Calculated properties

[DFT (r2SCAN)] 2H-zinc sulphide, initial structure: wurtzite: computed Eg = 2.64 eV [experiment: band gap 3.89 eV (2H)]
[DFT (PBEsol)] CsVBr3 (P63/mmc): maximum spin magnetic moment on a single atom = 2.481 μB [experiment: ordered moment 1.87 μB (for V, neutron diffraction)]
[DFT (PBEsol)] hexagonal LiO (P63/mmc), +0.5% uniaxial strain along [11-20]: volume per atom = 8.0 Å³ per atom [experiment: unstrained LiO (P63/mmc): volume 8.37 Å³/atom (diffraction)]
[DFT (PBEsol)] zinc-blende cadmium telluride, under biaxial strain of +1% in the (111) plane: strain energy Es = 1.408 meV/atom, mean biaxial stress (tension positive) = 0.730 GPa
[DFT (PBE)] Ni3Pd2RuFe2 (Pmm2), under biaxial strain of -0.75% in the (010) plane: net magnetic moment μ = 1.16 Bohr magnetons per atom
[MACE-MPA-0 (machine-learned potential)] In3ScO6 (R3), under biaxial strain of -0.8% in the (0001) plane: volume per atom = 12.8 Å³ per atom
[LAK] HfTi2BaO6 (P4/mmm): net magnetic moment μ = 0.09 Bohr magnetons per atom
[r2SCAN+D3(BJ)] SrK2H2Br2 (P4/mmm), at 2 GPa: volume strain εV = -12.25 %